ilmenite-type ZnSnO3 (space group R-3) / rigid-ion Morse (force field) / V/N: 11.2 Å³ per atom
CaTiH$_{4}$ (space group R$\bar{3}$m) / DFT-PBEsol / frequency of the lowest Γ-point optical mode (negative values denote imaginary frequencies): 167.0 cm^-1
CoFe$_{6}$ (space group R$\bar{3}$m) / DFT (r2SCAN) / DOS near E$_{F}$ (about ±0.2 eV): 1.608 states/eV per atom
VNi$_{2}$Ga (space group P2$_{1}$/m) / DFT (r2SCAN) / DOS near E$_{F}$ (about ±0.2 eV): 0.696 states/eV per atom
H$_{4}$Pb$_{2}$CuO$_{4}$Br$_{2}$ (space group P4mm), in the H$_{4}$Pb$_{2}$CuO$_{4}$Cl$_{2}$ lattice / DFT-PBEsol / magnetic moment per atom: 0.08 Bohr magnetons per atom
ordered AlAs$_{0.8}$Sb$_{0.2}$ (space group Imm2), (001) biaxial strain, ε$_{∥}$ = +3.6%, ε$_{⊥}$ = 0 / r2SCAN50 / calculated band gap: 3.73 eV
titanite-type CaGe2O5 (space group C2/c), +2.4% biaxial strain in the (100) plane, other dimensions held / DFT (r2SCAN) / average nearest-neighbour interatomic distance: 1.865 Å / shortest bond length from O to its first coordination sphere: 1.770 Å / largest O–ligand distance in the first coordination shell: 1.976 Å
Cr$_{3}$Ru$_{7}$ (space group C2/m) / PBEsol+DMFT / maximum long-time d-shell magnetic moment in the paramagnetic phase: 0.736 μB / instantaneous d-shell moment (maximum over sites): 2.220 μB / quasiparticle mass enhancement: 1.407
CsBrF$_{2}$ (space group R$\bar{3}$m) / hybrid DFT (HSE06) / calculated band gap: 4.91 eV
In3AlSbP2As (space group Ima2) / DFT (r2SCAN) / V/N: 27.1 Å³ per atom
In$_{3}$As$_{2}$Sb (space group Immm) / r2SCAN+SOC / DOS near E$_{F}$ (about ±0.2 eV): 0.515 states/eV per atom
Sr$_{2}$CdSeO$_{6}$ (space group Fm$\bar{3}$m) / SCAN / calculated minimum vertical band gap: 0.819 eV
orthorhombic Al₄Cu₂WNb (space group C222, no. 21), P4̄m2 ordering / DFT-PBEsol / V/N: 14.5 Å³ per atom
CSi$_{4}$ (space group Imm2) / MS-PBEl (remark: doubtful: the k-mesh, or the interpolation on it, may be too coarse) / DOS near E$_{F}$ (about ±0.2 eV): 0.041 states/eV per atom
CuAgSb2S4 (space group Pmn21) / B3LYP / calculated minimum vertical band gap: 2.086 eV
SrAg$_{2}$S$_{2}$ (space group I4$_{1}$/amd), ε_[100] = -0.75%, uniaxial / hybrid DFT (HSE06) / conduction-band effective mass: 0.28 m0
La$_{2}$NiGa$_{10}$ (space group I4/mmm) / DFT-PBEsol / DOS near E$_{F}$ (about ±0.4 eV): 0.274 states/eV per atom
TaVAl6 (space group Cmmm), -1% biaxial strain in the (010) plane / DFT (r2SCAN) / unit cell dimension a: 5.311 Å / unit-cell parameter b: 16.12 Å / c: 8.297 Å / mass density: 5.522 g/cc / average nearest-neighbour interatomic distance: 2.646 Å / shortest bond length from V to its first coordination sphere: 2.640 Å
Ni3AuIn5Sn3 (space group Cm) / SevenNet-0 (machine-learned potential) / V/N: 21.4 Å³ per atom
CeZnPO (space group R$\bar{3}$m) / DFT-PBEsol / unit cell dimension a: 3.931 Å / c: 30.45 Å / mass density: 6.174 g/cc / average nearest-neighbour interatomic distance: 2.353 Å; vs experiment: a = 4.012, c = 31.21 Å
C$_{6}$H$_{9}$FO$_{4}$ (space group P2$_{1}$2$_{1}$2$_{1}$), under 4 GPa pressure / r2SCAN+D3(BJ) / unit cell dimension a: 7.007 Å / unit-cell parameter b: 7.761 Å / c: 10.74 Å / mass density: 1.867 g/cc / average nearest-neighbour interatomic distance: 1.125 Å / shortest bond length from H to its first coordination sphere: 0.983 Å; vs experiment: C6H9FO4 (P212121): a = 7.357, b = 8.286, c = 11.789 Å (150 K, diffraction, on the paper's own axes)
Mg$_{2}$HgZnS$_{4}$ (space group P3m1) / DFT (r2SCAN) / conduction-band effective mass: 0.22 m0
Ca$_{2}$CoZnO$_{2}$S$_{2}$ (space group P3m1) / hybrid DFT (HSE06) / highest spin moment of any atom: 2.573 μB / median optical transition energy: 8.374 eV
Ti2Fe2Ir4CoNi3Ga4 (space group Fmm2) / DFT-PBEsol / formation energy per atom: -0.48 eV per atom
ZrPt3Ge4 (space group Pm), on the lattice of ZrNi3Ge4 / DFT (r2SCAN) / calculated band gap: 0.00 eV
Be$_{2}$HgZnTeSe$_{3}$ (space group Cm), +0.8% isotropic strain within the (001) plane / DFT-PBEsol / V/N: 22.6 Å³ per atom
SrAl$_{2}$PtO$_{6}$ (space group R$\bar{3}$) / MACE-MPA-0 (machine-learned potential) / formation energy per atom: -2.46 eV per atom
nickel(III) phosphate (space group I4$_{1}$/a), under 6 GPa pressure / HISS / magnetic moment per atom: 0.50 Bohr magnetons per atom
Sr5CaAl4 (space group P4/mmm) / DFT-PBEsol / V/N: 32.7 Å³ per atom
Sn6Si3C (space group I-4m2) / PET-OMat-S (machine-learned potential) / frequency of the lowest Γ-point optical mode (negative values denote imaginary frequencies): 35.58 cm^-1
BaCa$_{3}$Rh$_{6}$Cu$_{2}$ (space group R3m), ε_[0001] = -1.2%, uniaxial / DFT-PBEsol / DOS near E$_{F}$ (about ±0.4 eV): 0.926 states/eV per atom / strain energy: 1.056 meV per atom / uniaxial normal stress (compression negative): -1.699 GPa
CaYAu$_{2}$Ga$_{4}$ (space group Amm2) / DFT (r2SCAN) / V/N: 19.2 Å³ per atom